{"formula": "ordered W0.75Mo0.25O3", "sg": "I4mm", "case": "under an applied pressure of 9 GPa", "xc": "GW (G0W0@HSE06)", "calculated smallest valence-to-conduction band gap at the same k-point [eV]": 1.475}
{"formula": "Cd2TaN3", "sg": "C2/m", "case": "+2.4% uniaxial strain along [100]", "xc": "M05", "calculated smallest valence-to-conduction band gap at the same k-point [eV]": 2.954}
{"formula": "Cs4CdZnSn2", "sg": "C2/m", "xc": "DFT-LDA", "calculated smallest valence-to-conduction band gap at the same k-point [eV]": 0.415}
{"formula": "GaLaH4F2", "sg": "I4/mmm", "case": "keeping the LuGaH4F2 lattice", "xc": "HSE06 hybrid DFT", "calculated smallest valence-to-conduction band gap at the same k-point [eV]": 3.550}
{"formula": "indium sesquioxide (In2O3)", "sg": "C2/m", "case": "(001) biaxial strain, ε = -1.5%", "xc": "HSE06 hybrid DFT", "calculated smallest valence-to-conduction band gap at the same k-point [eV]": 2.263, "measured": "unstrained In2O3 (Ia-3): band gap 2.93 eV (single crystal, photoelectron spectroscopy)"}
{"formula": "Sn4HfSe10", "sg": "P-3m1", "xc": "EV93", "calculated smallest valence-to-conduction band gap at the same k-point [eV]": 1.342}
{"formula": "SnC2N2Se2", "sg": "P-1", "case": "under an applied pressure of 1 GPa", "xc": "vdW-DF", "calculated smallest valence-to-conduction band gap at the same k-point [eV]": 2.265}
{"formula": "Hf2SnSSe5", "sg": "P3m1", "xc": "GW (G0W0@HSE06)", "calculated smallest valence-to-conduction band gap at the same k-point [eV]": 1.992}